{"formula": "ordered GaP0.5As0.25Sb0.25", "sg": "Pmm2", "xc": "PBEsol", "calculated band gap [eV]": 0.19}
{"formula": "KTaO3", "sg": "Pm-3m", "case": "-3% biaxial strain in the (001) plane", "measured": "unstrained KTaO3 (perovskite, Pm-3m): band gap 3.5 eV (approximate)", "xc": "GW (G₀W₀@PBE)", "calculated band gap [eV]": 3.55}
{"formula": "HfSiCSn", "sg": "Pmm2", "case": "on the lattice of GeSiCSn", "xc": "PBE", "calculated band gap [eV]": 0.00}
{"formula": "fluorite cadmium difluoride", "case": "uniaxial [110] strain of -1.5%", "measured": "unstrained CdF2 (cubic fluorite, Fm-3m): band gap 8.0 eV", "xc": "PBEsol+SOC", "calculated band gap [eV]": 2.89}
{"formula": "Pb2SSe", "sg": "P3m1", "measured": "PbS0.5Se0.5 (alloy, Fm-3m): band gap 0.33 eV (300 K)", "xc": "HSE06", "calculated band gap [eV]": 1.69}
{"formula": "strontium selenogallate (SrGa2Se4)", "sg": "Cccm", "xc": "HSE06@PBE", "calculated band gap [eV]": 2.73}
{"formula": "Al3P2As", "sg": "I-4m2", "xc": "GW (G₀W₀@PBE)", "calculated band gap [eV]": 2.22}
{"formula": "zinc-blende boron monophosphide", "sg": "F-43m", "case": "+3% equibiaxial strain in (001)", "measured": "unstrained BP (F-43m): band gap 2.2 eV (powder, optical spectroscopy)", "xc": "GW (G₀W₀@PBE)", "calculated band gap [eV]": 1.34}
{"formula": "Ag5NiSn2", "sg": "Pm", "case": "+1% biaxial strain in the (100) plane, other dimensions held", "xc": "PBEsol", "calculated band gap [eV]": 0.00}
{"formula": "ordered In0.75Ga0.25P0.75As0.25", "sg": "R3m", "case": "+1% equibiaxial strain in (0001)", "xc": "PBE", "calculated band gap [eV]": 0.00}
{"formula": "SnZnO2", "sg": "P4mm", "xc": "r2SCAN+D3(BJ)", "calculated band gap [eV]": 1.85}
{"formula": "La2AlNiO6", "sg": "P4/mmm", "xc": "HSE06", "calculated band gap [eV]": 0.00}